First-principles data

- Si₂H₈NO₂P [P2₁/c, #14]: rVV10 B_0 10 GPa
- CdSc₂Zr [P4/mmm, #123], +1.5% equibiaxial strain in (001): r2SCAN meta-GGA density of states within about 0.2 eV of the Fermi energy 0.936 states/eV per atom, average electron speed at the Fermi level 2.501 10⁵ m/s, mean in-plane stress (negative in compression) 1.144 GPa
- Hf₆AlGaN₂ [Amm2, #38]: SevenNet-0 (machine-learned potential) B_0 136 GPa
- HfSSe [C2/m, #12], 6 GPa: r2SCAN+D3(BJ) calculated minimum direct energy gap 0.576 eV
- Ca₂TeSe [P4/mmm, #123]: HSE06 hybrid DFT calculated minimum direct energy gap 0.899 eV
- Sc₂InGa₂N₅ [P1̄, #2], ordering with P1̄ symmetry, 44% of pairs unlike: PET-OMAD-S (machine-learned potential) volume 10.8 Å^3/atom
- RbLiAg₂Se₂ [C2/m, #12]: HISS+SOC calculated energy gap 3.16 eV
- CS₂ [P4₂/mnm, #136], 3 GPa: rVV10 volume 21.0 Å^3/atom
- beta-GaN: GW (G0W0 from PBEsol) calculated minimum direct energy gap 2.914 eV; vs experimental value: band gap 3.23 eV (zincblende, 298 K)
- V2MoNi [P4/mmm], at 3 GPa: r2SCAN meta-GGA unit-cell parameter a 4.092 angstrom, lattice parameter c 3.091 angstrom, ρ 8.230 g/cm3, average nearest-neighbor distance 2.564 angstrom, minimum first-shell coordination distance d_min of V 2.564 angstrom, d_max from V to its first coordination shell 3.091 angstrom
- Zr₂MnCu [Immm, #71], -3% equibiaxial strain in (001): MACE-MPA-0 (machine-learned potential) elastic strain energy 16.41 meV per atom, mean in-plane stress (negative in compression) -5.119 GPa
- CdMnS2 [Cm], -0.5% biaxial strain in the (100) plane: GGA-PBEsol total magnetic moment per atom 0.00 Bohr magnetons per atom
- HoCsSe₂ [R3̄m, #166]: r2SCAN meta-GGA E_form -2.06 eV/atom
- K2TiPoO6 [Fm-3m]: r2SCAN meta-GGA B_0 150 GPa
- CdPtSi [Pnma]: MACE-MPA-0 (machine-learned potential) (remark: doubtful: it relaxed to a cell whose proportions differ from the given one's by over 8%) wavenumber of the lowest-lying optical phonon at the Brillouin zone centre (negative if imaginary) 62.03 1/cm
- KCNTe [Pbcm, #57]: HSE06@PBE calculated energy gap 3.61 eV
- 3R-CuInO₂, sheared by +3.38% between the [0001] and [112̄0] axes: vdW-DF-cx CBM effective mass 0.49 m0
- Rh2Pt5 [C2/m], +2% uniaxial strain along [100], other dimensions held: PET-OMAD-S (machine-learned potential) elastic strain energy 6.694 meV per atom, uniaxial stress σ (positive in tension) 7.213 GPa
- HfMn₂Zn₃ [P4/mmm, #123]: r2SCAN meta-GGA (remark: not the ground state) volume 15.4 Å^3/atom
- MgGeO₃ ilmenite, -1% axial strain in the [0001] direction: PET-OMAD-S (machine-learned potential) volume 9.7 Å^3/atom; vs experimental value: unstrained MgGeO3 (R-3): volume 9.67 Å³/atom (diffraction)
- MoCr2Ge [Ama2], -3% biaxial strain in the (010) plane, other dimensions held: DFT-LDA calculated energy gap 0.00 eV
- BaAs [P6₃/mmc, #194]: HSE06 hybrid DFT density of states within about 0.2 eV of the Fermi energy 0.231 states/eV per atom, average electron speed at the Fermi level 7.431 10⁵ m/s
- Na3BrI2 [Imm2]: r2SCAN meta-GGA CBM effective mass 0.38 m0
- CoIn₂ [Fddd, #70], -0.75% axial strain in the [001] direction: GGA-PBEsol volume 17.6 Å^3/atom; vs experimental value: unstrained CoIn2 (Fddd): volume 18.46 Å³/atom (diffraction)